* AlBe$_2$F$_8$Rb (space group P$\bar{3}$, #147): r2SCAN0 V/N 13.2 Å3/atom
* CrO$_5$PbSi (space group P$\bar{1}$, #2): r2SCAN+U V/N 11.8 Å3/atom
* AsBeLi (space group R3m, #160): r²SCAN V/N 13.6 Å3/atom [experimental value: AsBeLi (P4/nmm): volume 14.57 Å³/atom (diffraction)]
* zircon-type lutetium phosphate: r2SCAN+D3 V/N 11.4 Å3/atom [experimental value: volume 11.44 Å³/atom (298 K, diffraction)]
* orthorhombic URhGa2 (space group Cmcm, #63): r²SCAN V/N 18.1 Å3/atom
* RbMn2AlO6 (space group Cmcm): r2SCAN+rVV10 V/N 13.9 Å3/atom
* UO$_3$ (uranium trioxide) (space group Cmmm, #65): r²SCAN V/N 19.5 Å3/atom [experimental value: UO3 (Pm-3m): volume 17.82 Å³/atom (diffraction)]
* ZnMnTc2O6 (space group R3): r²SCAN V/N 10.8 Å3/atom
* AgCrP$_2$Se$_6$ (space group Fdd2, #43): PBE V/N 23.8 Å3/atom
* Ba2Ca3Sb3As (space group P63/mcm): r²SCAN V/N 34.9 Å3/atom
* Cr$_3$Mg$_2$O$_8$Sc (space group C2, #5): r²SCAN V/N 10.7 Å3/atom
* TiBr$_2$ (titanium dibromide) (space group P$\bar{3}$m1, #164): r2SCAN+rVV10 V/N 26.0 Å3/atom
* CsBaBr3 (space group Pnma): r²SCAN V/N 45.7 Å3/atom
* ZrCl (zirconium monochloride) (space group R$\bar{3}$m, #166): r2SCAN+rVV10 V/N 22.6 Å3/atom [experimental value: volume 22.37 Å³/atom (diffraction)]
* BaF$_6$Se (space group R$\bar{3}$m, #166): r2SCAN+rVV10 V/N 14.6 Å3/atom
* NaF·3H$_2$O (space group Cm, #8): r2SCAN+rVV10 V/N 8.0 Å3/atom
* CsLiF2 (space group Ima2): r²SCAN V/N 17.5 Å3/atom [experimental value: CsLiF2 (C2/c): volume 17.88 Å³/atom (diffraction)]
* Mn3Rh4Bi (space group R-3m): r2SCAN+rVV10 V/N 15.0 Å3/atom
* CaNa$_2$Sb$_2$ (space group P4/mbm, #127): r2SCAN+rVV10 V/N 30.9 Å3/atom
* Co$_4$LiMgY$_4$ (space group P4/mbm, #127): r²SCAN V/N 20.8 Å3/atom
* UAsP (space group P4/nmm): r²SCAN V/N 20.4 Å3/atom
* GeLi$_5$N$_3$ (space group C2/m, #12): r2SCAN+rVV10 V/N 9.1 Å3/atom
* CuPdSn (space group I4/mmm, #139): PBEsol V/N 16.3 Å3/atom
* Ag2Se (space group Fm-3m): HSE06 V/N 22.1 Å3/atom [experimental value: Ag2Se (P212121): volume 19.80 Å³/atom (diffraction)]